DFT results

LiRuNiGa (F4̄3m) by vdW-DF2 (remark: doubtful: it includes the strain energy of another functional's geometry) -> formation energy -0.08 eV per atom
ZnSnAsP (P4̄), 2/2 superlattice by HSE06 -> formation energy -0.26 eV per atom
tetragonal BaWO₄ by rSCAN (remark: doubtful: it includes the strain energy of another functional's geometry) -> formation energy -2.88 eV per atom; vs experiment: formation enthalpy = -402 kcal/mol (298 K)
InGa₂AsPSb (Pmn2₁), 2/2 superlattice by PBEsol -> formation energy -0.19 eV per atom
TiCo2P2 (P-3m1) by SevenNet-l3i5 (machine-learned potential) -> formation energy -0.89 eV per atom
Sr₃CaCuAgSb₂ (Pmm2), 1/1 superlattice by r²SCAN -> formation energy -0.71 eV per atom
SrCaPt4Sb4 (P4mm), 1 + 1 superlattice by MS-PBEl (remark: doubtful: it includes the strain energy of another functional's geometry) -> formation energy -0.79 eV per atom
W₃Ge (Pm3̄n) by r²SCAN -> formation energy 0.18 eV per atom
D022 NbPd₃ by BEEF-vdW (remark: doubtful: it includes the strain energy of another functional's geometry) -> formation energy -0.37 eV per atom
Eu4As2O (I4/mmm) by SevenNet-0 (machine-learned potential) -> formation energy -1.67 eV per atom
ordered RhAl₀.₅Ga₀.₅ (Fm3̄m), 1/1 superlattice by PET-MAD-S 1.6 (machine-learned potential) -> formation energy -0.95 eV per atom
ordered Ca₂Pt₂Zn₀.₅Cd₀.₅ (Pmmm), 1/1 superlattice by HSE06 -> formation energy -0.90 eV per atom
YbPt2As2 (Fmmm) by r²SCAN -> formation energy -0.76 eV per atom
Ti₆MoFe (Pm3̄) by LDA (remark: doubtful: it includes the strain energy of another functional's geometry) -> formation energy 0.00 eV per atom
Rh₃Pt (I4/mmm) by PBEsol -> formation energy -0.02 eV per atom
Rh6FeIr (P-6m2), 1 + 1 superlattice by WC (remark: doubtful: it includes the strain energy of another functional's geometry) -> formation energy -0.02 eV per atom
BaAuGa (Pnma) by mBEEF (remark: doubtful: it includes the strain energy of another functional's geometry) -> formation energy -0.69 eV per atom
2H-WTe2 (P63/mmc) by LDA (remark: doubtful: it includes the strain energy of another functional's geometry) -> formation energy -0.10 eV per atom; vs experiment: WTe2 (Pmn21): formation enthalpy = -38 kJ/mol (single crystal, 298.15 K, fluorine combustion calorimetry)
gamma-TiAl (P4/mmm) by RPA@r2SCAN -> formation energy -0.41 eV per atom; vs experiment: formation enthalpy = -72.7 kJ/mol
Ca2Sn4Se3S3 (P2/m), 1 + 1 superlattice by PET-MAD-S 1.6 (machine-learned potential) -> formation energy -1.04 eV per atom
NbMoSe₄ (R3m), 4/4 superlattice by r2SCAN+D3(BJ) -> formation energy -0.85 eV per atom
ZrSeHBr (R3m) by r2SCAN+D3(BJ) -> formation energy -1.41 eV per atom
Sr₂MnZnO₂S₂ (P3m1) by PBEsol -> formation energy -1.81 eV per atom
Hf₄Co₂NiPt (Pm), 1/1 superlattice by MACE-MPA-0 (machine-learned potential) -> formation energy -0.62 eV per atom
Y2BiO2 (I4/mmm) by mBEEF (remark: doubtful: it includes the strain energy of another functional's geometry) -> formation energy -2.96 eV per atom
Mn₃Ni (P6̄m2) by MACE-MPA-0 (machine-learned potential) -> formation energy -0.02 eV per atom
Ta₂VRu (P4/mmm) by RPA@PBEsol (remark: doubtful: it includes the strain energy of another functional's geometry) -> formation energy -0.32 eV per atom
MnFeIr₄Co₂ (Pmmm), 1/1 superlattice by mBEEF (remark: doubtful: it includes the strain energy of another functional's geometry) -> formation energy -0.06 eV per atom
ordered Sn₃Te₀.₅Se₀.₅ (Pmm2), 2/2 superlattice by SevenNet-0 (machine-learned potential) -> formation energy -0.17 eV per atom
CrW3 (Immm) by RPA@r2SCAN -> formation energy 0.07 eV per atom
PtTe (P6₃/mmc) by r²SCAN -> formation energy -0.20 eV per atom
MgMnSe₂ (P4/mmm), 1/1 superlattice by PBEsol (remark: not the ground state) -> formation energy -0.74 eV per atom